DFT results

Task: estimate the HSE06 result for YZn₂Al₂ (#139).
Answer: DOS within ~0.4 eV of E_F 0.229 states/eV per atom, modulus of rigidity (Hill average) 55.81 GPa, VRH Young's modulus 136.8 GPa, elastic stiffness c11 146.3 GPa, elastic stiffness c12 42.08 GPa and elastic stiffness c13 58.24 GPa

Q: What does LDA give for a neutral missing iodine atom in TlMnAsI₆ (#149) (calculated in a cell of 27 atoms)?
A: The net spin magnetization integrated over the cell is 16 μ_B and the maximum spin magnetic moment on a single atom is 4.534 μ_B.

Experiment gives undoped Ga0.25Al0.75As (alloy, F-43m) a band gap of 2.0 eV (300 K, indirect, Schottky barrier photoresponse).
Task: estimate the B3LYP result for tin on the gallium site (site 2 of 2) in GaAl₃As₄ (#156) (dopant: Sn, 25%).
Answer: calculated largest eigenvalue gap in the neighborhood of the Fermi level 0.438 eV and calculated occupied-unoccupied gap 0.000 eV

Q: What does rev-vdW-DF2 give for Rh₂AsBi (#14)?
A: The DOS within ~0.4 eV of E_F is 0.557 states/eV per atom.

Q: What does rVV10 give for Sb substituting for Mo in WMoS2Te2 (P21/m) (1 in 4)?
A: The DOS within ~0.4 eV of E_F is 0.438 states/eV per atom.

Task: estimate the r²SCAN result for Hf₆PtSe₂ (#157).
Answer: DOS within ~0.4 eV of E_F 0.516 states/eV per atom

Task: estimate the HSE06 result for cobalt on the aluminum site (next to 9 Al and 3 Mo) in MoAl₅ (#15) (site fraction 1/30).
Answer: DOS within ~0.4 eV of E_F 0.147 states/eV per atom, near-E_F spin polarization -5.99 %, net spin magnetization integrated over the cell 1.708 μ_B and maximum spin magnetic moment on a single atom 1.758 μ_B

Task: estimate the HSE06 result for platinum on the rhodium site in SrRhNiGa₂ (#119) (site fraction 1/5).
Answer: DOS within ~0.4 eV of E_F 0.332 states/eV per atom

Task: estimate the r²SCAN+rVV10 result for vanadium on the tantalum site (site 2 of 2) in HfZrTa₂Se₈ (#8) (site fraction 1/4) (remark: doubtful).
Answer: substitution energy E_sub -0.16 eV

Task: estimate the rVV10 result for Na substituting for Hf in HfTe3 (P21/m) (1 in 8).
Answer: DOS within ~0.4 eV of E_F 0.423 states/eV per atom

Task: estimate the rev-vdW-DF2 result for bismuth on the silver site in α′-Ag₃In (site fraction 1/24) (remark: doubtful: it includes the strain energy of another functional's geometry).
Answer: substitution energy E_sub 0.70 eV

Task: estimate the HSE12s result for the Pd₆Ag₂B (1 1 1) surface (#225) (9.3 Å thick film) (remark: doubtful: it includes the strain energy of another functional's geometry).
Answer: surface formation energy 1.04 J m⁻²

Q: What does optPBE-vdW give for La₃Pt₄Ge₄ (#71)?
A: The DOS within ~0.4 eV of E_F is 0.660 states/eV per atom.

Task: estimate the r²SCAN+rVV10 result for the (100) surface of Rb2CrCl4 (I4/mmm) (7.4 Å film).
Answer: maximum spin magnetic moment on a single atom 3.609 μ_B

Task: estimate the PBEsol result for a neutral missing oxygen atom (site 4 of 5) in ZnFePO₅ (#2) (32-atom cell, chemical potentials of the pure elements) (remark: doubtful).
Answer: formation energy E_f 3.93 eV

Task: estimate the PET-OMat-S (machine-learned potential) result for Mg12PdIn3 (P4/mmm).
Answer: modulus of rigidity (Hill average) 17.08 GPa, VRH Young's modulus 45.07 GPa, elastic stiffness c11 60.42 GPa, elastic stiffness c12 29.81 GPa, elastic stiffness c13 35.65 GPa and elastic stiffness c33 51.82 GPa

Task: estimate the HSE06 result for the KPbF₂Br (1 0 0) surface (#63) (8.9 Å thick film).
Answer: IP 6.93 eV

Measurements on bulk Bi2Se3 (trigonal layered, R-3m) find a band gap of 0.2 eV (optical measurement).
Q: What does HSE06 give for the Bi₂Se₃ (0001) surface (#167) (13.0 Å thick film)?
A: The calculated smallest direct gap is 1.550 eV.

Q: What does r²SCAN give for iron on the rhodium site in RhInBi (#216) (site fraction 1/8)?
A: The substitution energy E_sub is 1.57 eV.

Task: estimate the r²SCAN+rVV10 result for a neutral rhodium-on-tin antisite in Sc₅Rh₄Sn (#123) (40-atom cell, chemical potentials of the pure elements) (remark: doubtful).
Answer: formation energy E_f -0.20 eV

Q: What does r²SCAN+rVV10 give for iron on the copper site (site 3 of 3) in Y₄CoCu₃ (#25) (site fraction 1/12) (remark: doubtful: it includes the strain energy of another functional's geometry)?
A: The substitution energy E_sub is 1.53 eV.

Q: What does PBEsol give for PtPd₃P (#12)?
A: The DOS within ~0.4 eV of E_F is 0.476 states/eV per atom.

Q: What does r²SCAN+SOC give for VCd₃Ga₃ (#166)?
A: The DOS within ~0.4 eV of E_F is 0.386 states/eV per atom.

Q: What does r²SCAN+SOC give for PdCuIn₄ (#97)?
A: The DOS within ~0.4 eV of E_F is 0.372 states/eV per atom.